According to HSE06 hybrid DFT, CrSn2 (P6222, No. 180) (remark: not the ground state) has a calculated band gap of 0.0 eV.
According to DFT (PBEsol), TiMo3 (P4/mmm, No. 123) has a bulk modulus of 238 GPa.
At the PBEsol+SOC level, MgTiAu2 (P63/mmc) shows a density of states within about 0.2 eV of the Fermi level of 0.596 states/eV per atom.
According to r2SCAN meta-GGA, ordered Ge0.25Si0.75 (Pmmn, No. 59) (ε_biax = +1.5% in the (001) plane) has a longest distance from Ge to its first shell of neighbours of 2.421 Å and a strain normal to the (001) plane of -1.093 %.
According to SevenNet-0 (machine-learned potential), Au2CuSn (R3m, No. 160) (ε_biax = -1% in the (10-10) plane) (remark: without LO-TO splitting) has a top optical phonon of 172 cm⁻¹.
At the TASK level, ZnSnF6 (zinc hexafluorostannate) (R-3, No. 148) ((0001) biaxial strain, ε∥ = +3%, ε⊥ = 0) shows a calculated smallest direct gap of 5.973 eV.
According to MACE-MPA-0 (machine-learned potential), Ca2LaTaO6 (R-3) (remark: without LO-TO splitting) has a top optical phonon of 727 cm⁻¹.
At the evGW0@PBEsol level, ZnIn2Se4 (zinc indium selenide) (P-42m, No. 111) (ε_biax = -1% in the (001) plane) shows a calculated band gap of 1.8 eV. As measured, unstrained ZnIn2Se4 (defect chalcopyrite, I-4) has a band gap of 1.82 eV (298 K).
At the SOGGA11 level, MgAgZn2 (I-4m2, No. 119) shows a density of states within about 0.2 eV of the Fermi level of 0.280 states/eV per atom and a mean Fermi velocity of 10.08 10⁵ m/s.
According to DFT (PBEsol), HfTiO (P3m1) (on the lattice of HfZrO) has a lowest optical phonon at the zone centre (negative if imaginary) of 84.61 cm⁻¹.
At the DFT-LDA level, NiCu2Zn (P4/mmm, No. 123) shows a calculated band gap of 0.0 eV.
According to HISS, Ge4SSe2Te (C2/m, No. 12) has a calculated smallest direct gap of 0.582 eV.
According to SCAN, CrWSb4 (I422, No. 97) has a net moment of 0.5 μB per atom.
At the r2SCAN meta-GGA level, Fe6ZnGe (P4/mmm) (-0.8% biaxial strain in the (001) plane) shows a strain normal to the (001) plane of 1.155 %.
At the DFT (PBEsol) level, Mo4Cu (P-1, No. 2) shows a density of states within about 0.4 eV of the Fermi level of 0.877 states/eV per atom and a highest zone-centre vibration of the computed cell of 242.4 cm⁻¹.
At the DFT (PBEsol) level, LiZnSeCl (R3m, No. 160) shows a long-wavelength refractive index (mean over directions) of 2.142 and a birefringence (extraordinary less ordinary index) of -0.319.
At the HSE06 hybrid DFT level, Ba2GaNbO6 (Fm-3m) (remark: without LO-TO splitting) shows a top optical phonon of 790 cm⁻¹.
At the r2SCAN meta-GGA level, NiIn2 (Fm-3m) (+2% biaxial strain in the (001) plane, other dimensions held) shows a mean distance to the nearest neighbour of 2.705 Å, a shortest distance from Ni to its first shell of neighbours of 2.705 Å and a longest distance from Ni to its first shell of neighbours of 2.705 Å.
According to r2SCAN+rVV10, CaInAlF6 (P312, No. 149) has a calculated band gap of 4.2 eV.
According to MACE-MPA-0 (machine-learned potential), MgZnCd5O7 (Cm, No. 8) has an energy of formation of -1.4 eV per atom.
At the DD-RSH-CAM+SOC level, ZnY2O4 (Fd-3m, No. 227) shows a calculated smallest direct gap of 5.840 eV.
According to PET-OMAD-S+D3(BJ) (machine-learned potential), beta-indium(II) selenide (-0.5% uniaxial strain parallel to [11-20]) has an energy relative to the unstrained cell of 0.134 meV/atom and a uniaxial stress, positive in tension of -0.293 GPa.
At the rVV10 level, In2Ga2Te5Se (Cm, No. 8) shows an energy of formation of -0.3 eV per atom.
According to DFT-LDA, BiTe (Fm-3m) has a volume of 32 Å³ per atom. When it is measured, the volume is 33.85 Å³/atom (diffraction).